Computed values

Ge3 Si1 [C2/m] (+0.8% isotropic strain within the (100) plane) was studied in GFN1-xTB (tight binding), where its lowest zone-center optical phonon frequency (negative if imaginary) equals 70.23 cm⁻¹.

Ag5 F3 I2 [Immm] (pressure: 1.5 GPa) was studied in PBE+D3(BJ), where its a-axis length equals 3.966 Å, its unit cell dimension b equals 5.357 Å, its cell parameter along the c axis equals 17.71 Å, its ρ equals 7.503 g/cm3, its mean nearest-neighbor separation equals 2.503 Å and its minimum first-shell distance around F equals 2.342 Å.

Within DFT (PBE), Cl1 Li4 N1 [R-3m] is found to have a formation enthalpy of -0.87 eV per atom.

Within DFT-LDA, Co1 F6 K2 Pd1 [P4/mmm] (remark: doubtful: a missing or small moment may come from starting with too little spin, or none) is found to have a magnetic moment per atom of 0.26 Bohr magnetons per atom.

Within DFT (PBE), B20 nickel monosilicide [P2_13] is found to have an atomic volume of 11.5 A^3/atom. Experiment gives NiSi (Pnma) a volume of 12.10 Å³/atom (diffraction).

Nb3AlC2 [P63/mmc] was studied in DFT (PBEsol), where its atomic volume equals 13.2 A^3/atom.

Within DFT (PBEsol), Y2ScIn3N6 [C2] (+2.4% uniaxial strain along [001], other dimensions held) is found to have a computed VBM–CBM gap of 1.19 eV.

Ba2 O6 Ru1 Sn1 [P4/mmm] was studied in MACE-MPA-0 (machine-learned potential), where its G_VRH equals 74.04 GPa, its Young's modulus E in the Hill approximation equals 189.2 GPa, its single-crystal elastic constant C11 equals 231.3 GPa, its single-crystal elastic constant C12 equals 99.07 GPa, its single-crystal elastic constant C13 equals 95.94 GPa and its single-crystal elastic constant C33 equals 231.5 GPa.

MgCdHF3 [Cmcm] (at 12 GPa) was studied in PET-OMat-S (machine-learned potential), where its atomic volume equals 11.4 A^3/atom.

O6 Sn1 Sr2 Ti1 [P4/mmm] was studied in rigid-ion Morse (force field), where its atomic volume equals 12.8 A^3/atom.

Ge1 O8 Si3 [P2/m] was studied in PBEsol+U, where its atomic volume equals 8.3 A^3/atom.

Within DFT (PBEsol), Al1 Mo6 Pt1 [Pm-3] is found to have a bulk modulus of 268 GPa.

Within DFT (r2SCAN), Al1 Ni1 Zr1 [P-62m] (+2% isotropic strain within the (11-20) plane) is found to have a computed VBM–CBM gap of 0.00 eV.

Ni1 Si6 Ti2 [Immm] was studied in MACE-MPA-0 (machine-learned potential), where its atomic volume equals 15.3 A^3/atom.

Nb1 Si4 Ta1 V2 [Pmmm] (pressure: 2.5 GPa) was studied in DFT-LDA, where its DOS near E_F (about ±0.2 eV) equals 0.617 states/eV per atom.

Co3 Ni2 Si10 [C2/m] was studied in DFT-LDA, where its formation enthalpy equals -0.50 eV per atom.

Within PET-OMAD-S (machine-learned potential), Al1 Ga1 N1 P1 [P3m1] (biaxially strained by -3% in the (10-10) plane, cell otherwise fixed) is found to have a strain energy per atom of 25.00 meV/atom and a mean biaxial stress (tension positive) of -9.286 GPa.

Al1 As3 Ga1 In2 Sb1 [Amm2] (Amm2 configuration, 100% heteroatomic pairs) was studied in vdW-DF-cx (remark: doubtful: it includes the strain energy of another functional's geometry), where its energy relative to the Pmm2 ordering equals 8.950 meV/atom.

Nb3 O8 Zr1 [Cm] was studied in SevenNet-l3i5 (machine-learned potential), where its lowest zone-center optical phonon frequency (negative if imaginary) equals 48.94 cm⁻¹.

Within DFT (PBEsol), Se (selenium) [C2/m] is found to have a ρ of 6.008 g/cm3, a mean nearest-neighbor separation of 2.660 Å, an a-axis length of 6.719 Å, a unit cell dimension b of 3.796 Å, a cell parameter along the c axis of 5.135 Å and a conventional-cell β of 91.16 degrees. As measured, Se (phase not stated) has a density of 4.79 g/cm³ (at STP).

Zr2InC MAX phase was studied in DFT (r2SCAN), where its a-axis length equals 3.363 Å, its cell parameter along the c axis equals 15.04 Å, its ρ equals 6.971 g/cm3, its mean nearest-neighbor separation equals 2.523 Å, its minimum first-shell distance around Zr equals 2.303 Å and its maximum distance from Zr to its first-shell neighbors equals 2.303 Å. Experiment gives it a = 3.34, c = 14.91 Å (MAX phase) and a density of 7.1 g/cm³.

SrMg2 Laves phase was studied in DFT (r2SCAN), where its atomic volume equals 31.3 A^3/atom. Measurements on it find a volume of 31.40 Å³/atom (diffraction).

Within SevenNet-l3i5 (machine-learned potential), Ge2 Mg1 O6 Zn1 [R3] is found to have an atomic volume of 10.2 A^3/atom.

Sc5NiSb3 [P63/mcm] was studied in DFT (PBE), where its DOS near E_F (about ±0.4 eV) equals 0.932 states/eV per atom.